Crystal & Space group & Case & Method & Remark & Volume [Å³/atom] & experimental value \\
\hline
trigonal Br6LaNaSr & P3 & - & HSE06 & - & 29.5 & - \\
hexagonal In6SrZn4 & P-6m2 & - & MACE-MPA-0 (machine-learned potential) & - & 23.8 & - \\
tetragonal BaCuPS4 & I-4 & +3% (001) biaxial strain & r²SCAN & - & 26.3 & - \\
tetragonal Ag4O5S & I4/m & - & SG4 & - & 11.6 & - \\
trigonal Mo4W5 & P-3m1 & - & r²SCAN & - & 15.8 & - \\
orthorhombic CdSSeSn & Pmm2 & - & rVV10 & - & 25.5 & - \\
trigonal Co9CuSn2 & P-3m1 & - & HSE06 & doubtful & 13.4 & - \\
monoclinic C12H32N2O9 & C2 & - & SevenNet-0+D3(BJ) (machine-learned potential) & - & 7.7 & volume = 8.25 Å³/atom (120 K, diffraction) \\